DFT results

DFT-PBE predicts that SnCuAg [I4/mmm] (+1.2% uniaxial deformation along [110]) has a lattice parameter along the a axis of 4.244 Å, a cell length c of 12.74 Å, a crystal density of 8.398 g/cm^3, a mean nearest-neighbour (NN) spacing of 2.743 Å, a d_min(Sn–first shell) of 2.803 Å and a maximum first-shell Sn–neighbour separation r_max of 3.028 Å. DFT (r2SCAN) predicts that Mo3P [I-42m] (-2.4% biaxial strain in the (001) plane) has a lattice parameter along the a axis of 9.570 Å, a cell length c of 4.934 Å, a crystal density of 9.373 g/cm^3, a mean nearest-neighbour (NN) spacing of 2.429 Å, a d_min(P–first shell) of 2.400 Å and a maximum first-shell P–neighbour separation r_max of 2.539 Å. Measurements on unstrained Mo3P (tetragonal, I-42m) find a density of 9.14 g/cm³. Measurements on unstrained Mo3P (α-V3S type, I-42m) find a = 9.794, c = 4.827 Å. DFT (r2SCAN) predicts that B27 titanium monosilicide (-1.6% uniaxial deformation along [010]) has a lattice parameter along the a axis of 6.557 Å, a b lattice parameter of 3.575 Å, a cell length c of 5.003 Å, a crystal density of 4.301 g/cm^3, a mean nearest-neighbour (NN) spacing of 2.467 Å and a d_min(Si–first shell) of 2.375 Å. In the lab, TiSi (Pnma) shows a = 6.55, b = 3.64, c = 4.99 Å (published cell of synthetic TiSi, on the paper's own axes). In the lab, unstrained TiSi (Pnma) shows a density of 4.32 g/cm³ (X-ray). DFT-PBEsol gives Mo3W2HfN6 [P-3m1] a lattice parameter along the a axis of 2.860 Å, a cell length c of 17.15 Å, a crystal density of 12.55 g/cm^3, a mean nearest-neighbour (NN) spacing of 2.170 Å, a d_min(Mo–first shell) of 2.158 Å and a maximum first-shell Mo–neighbour separation r_max of 2.195 Å. DFT-PBE predicts that CuNi2Co [P4mm] (biaxially strained by -3% in the (001) plane) has a lattice parameter along the a axis of 2.418 Å, a cell length c of 7.424 Å, a crystal density of 9.174 g/cm^3, a mean nearest-neighbour (NN) spacing of 2.418 Å, a d_min(Co–first shell) of 2.418 Å and a maximum first-shell Co–neighbour separation r_max of 2.579 Å. DFT (r2SCAN) gives 4H-ZnS [P63mc] (started as P63mc (form 1)) a lattice parameter along the a axis of 3.808 Å, a cell length c of 12.46 Å, a crystal density of 4.136 g/cm^3, a mean nearest-neighbour (NN) spacing of 2.333 Å and a shortest Zn nearest-neighbor distance of 2.332 Å. Measurements on it find a = 3.823, c = 12.52 Å (4H). Measurements on ZnS (hexagonal, P63mc) find a density of 4.087 g/cm³ (298 K). DFT-PBEsol gives W3CrC2N2 [Fmm2] (biaxially strained by -2.4% in the (001) plane) a lattice parameter along the a axis of 5.409 Å, a b lattice parameter of 5.530 Å, a cell length c of 9.995 Å, a crystal density of 14.56 g/cm^3, a mean nearest-neighbour (NN) spacing of 2.099 Å and a d_min(N–first shell) of 2.115 Å. DFT-PBEsol gives EuIn2Si2 [P4mm] (+1.2% uniaxial strain along [001]) a lattice parameter along the a axis of 4.365 Å, a cell length c of 7.205 Å, a crystal density of 5.294 g/cm^3, a mean nearest-neighbour (NN) spacing of 2.800 Å, a d_min(Si–first shell) of 2.687 Å and a maximum first-shell Si–neighbour separation r_max of 3.164 Å. r2SCAN+D3(BJ) gives SiS2-type beryllium dichloride (biaxially strained by -1% in the (100) plane) a lattice parameter along the a axis of 5.218 Å, a b lattice parameter of 9.637 Å, a cell length c of 5.151 Å, a crystal density of 2.050 g/cm^3, a mean nearest-neighbour (NN) spacing of 2.021 Å and a d_min(Be–first shell) of 2.021 Å. Experimentally, BeCl2 (Ibam) has a = 5.285, b = 9.807, c = 5.227 Å (diffraction, on the paper's own axes). Experimentally, unstrained BeCl2 (α' (metastable, orthorhombic body-centred, SiS2 type), Ibam) has a density of 1.89 g/cm³ (X-ray). PBE+U predicts that MnCu6O4 [P42/nmc] has a lattice parameter along the a axis of 7.243 Å and a cell length c of 5.299 Å. DFT (r2SCAN) predicts that ordered Sc0.5In0.5N [P4/mmm] (+1% uniaxial deformation along [110]) has a lattice parameter along the a axis of 3.250 Å, a cell length c of 4.610 Å, a crystal density of 6.404 g/cm^3, a mean nearest-neighbour (NN) spacing of 2.284 Å, a d_min(Sc–first shell) of 2.284 Å and a maximum first-shell Sc–neighbour separation r_max of 2.313 Å. DFT-PBE predicts that CrBaSb2 [I4/mmm] has a lattice parameter along the a axis of 4.400 Å, a cell length c of 25.00 Å, a crystal density of 5.940 g/cm^3, a mean nearest-neighbour (NN) spacing of 3.039 Å, a d_min(Sb–first shell) of 2.749 Å and a maximum first-shell Sb–neighbour separation r_max of 3.111 Å. r2SCAN+D3(BJ) gives Mo3TiS8 [P-6m2] (biaxially strained by -1% in the (0001) plane) a lattice parameter along the a axis of 3.172 Å, a cell length c of 24.55 Å, a crystal density of 4.596 g/cm^3, a mean nearest-neighbour (NN) spacing of 2.398 Å, a d_min(Mo–first shell) of 2.400 Å and a maximum first-shell Mo–neighbour separation r_max of 2.401 Å. DFT (r2SCAN) predicts that Al3Zr4C6 [P63/mmc] (+1.5% uniaxial deformation along [0001]) has a lattice parameter along the a axis of 3.340 Å, a cell length c of 33.54 Å, a crystal density of 5.310 g/cm^3, a mean nearest-neighbour (NN) spacing of 2.176 Å, a d_min(C–first shell) of 1.928 Å and a maximum first-shell C–neighbour separation r_max of 2.409 Å. DFT-PBE predicts that ordered Ga0.5Al0.5N [P3m1] (biaxially strained by -1.5% in the (0001) plane) has a lattice parameter along the a axis of 3.125 Å, a cell length c of 20.70 Å, a crystal density of 4.733 g/cm^3, a mean nearest-neighbour (NN) spacing of 1.913 Å, a d_min(Ga–first shell) of 1.929 Å and a maximum first-shell Ga–neighbour separation r_max of 1.980 Å. DFT-PBE gives LiNaClI [R3m] (under 0.5 GPa pressure) a lattice parameter along the a axis of 4.126 Å, a cell length c of 20.28 Å, a crystal density of 3.204 g/cm^3, a mean nearest-neighbour (NN) spacing of 2.831 Å, a d_min(Cl–first shell) of 2.794 Å and a maximum first-shell Cl–neighbour separation r_max of 2.830 Å. DFT-PBEsol gives BaSrMo2O6 [P4/mmm] a lattice parameter along the a axis of 3.988 Å, a cell length c of 7.972 Å, a crystal density of 6.716 g/cm^3, a mean nearest-neighbour (NN) spacing of 2.149 Å, a d_min(O–first shell) of 1.963 Å and a maximum first-shell O–neighbour separation r_max of 2.023 Å. DFT-PBE gives Ti2Si3C5 [P3m1] (+0.8% uniaxial deformation along [1-100]) a lattice parameter along the a axis of 3.198 Å, a cell length c of 13.16 Å, a crystal density of 3.435 g/cm^3, a mean nearest-neighbour (NN) spacing of 1.932 Å, a d_min(C–first shell) of 1.868 Å and a maximum first-shell C–neighbour separation r_max of 2.101 Å. DFT-PBEsol predicts that y-YPS has a lattice parameter along the a axis of 5.033 Å, a b lattice parameter of 8.037 Å, a cell length c of 7.330 Å, a crystal density of 4.099 g/cm^3, a mean nearest-neighbour (NN) spacing of 1.730 Å and a lattice angle β of the conventional cell of 109.0 deg. Measurements on it find a = 5.036, b = 8.065, c = 7.327 Å (single crystal, single-crystal X-ray diffraction, on the paper's own axes). Measurements on Y2Si2O7 (phase not stated) find a density of 4.06 g/cm³. DFT (r2SCAN) predicts that ordered Ta0.5Nb0.5N [Pmma] (+1% uniaxial deformation along [010]) has a lattice parameter along the a axis of 5.598 Å, a b lattice parameter of 2.991 Å, a cell length c of 5.112 Å, a crystal density of 11.71 g/cm^3, a mean nearest-neighbour (NN) spacing of 2.207 Å and a d_min(Ta–first shell) of 2.201 Å. DFT-PBE gives ordered ZnSe0.25Te0.75 [R3m] a lattice parameter along the a axis of 4.299 Å, a cell length c of 42.03 Å, a crystal density of 5.357 g/cm^3, a mean nearest-neighbour (NN) spacing of 2.602 Å, a d_min(Zn–first shell) of 2.487 Å and a maximum first-shell Zn–neighbour separation r_max of 2.676 Å. DFT-PBE predicts that NiPdPtRu3 [Pmm2] has a lattice parameter along the a axis of 2.692 Å, a b lattice parameter of 3.858 Å, a cell length c of 8.026 Å, a crystal density of 13.22 g/cm^3, a mean nearest-neighbour (NN) spacing of 2.568 Å and a d_min(Pd–first shell) of 2.607 Å. PBE+U gives K2LiMn3F12 [C2/m] a lattice parameter along the a axis of 12.20 Å, a b lattice parameter of 7.508 Å, a cell length c of 7.138 Å and a lattice angle β of the conventional cell of 121.4 deg. DFT (r2SCAN) gives Hf3Mo3C2N4 [P-3m1] (at 20 GPa) a lattice parameter along the a axis of 2.996 Å, a cell length c of 16.51 Å, a crystal density of 11.69 g/cm^3, a mean nearest-neighbour (NN) spacing of 2.196 Å, a d_min(N–first shell) of 2.182 Å and a maximum first-shell N–neighbour separation r_max of 2.246 Å.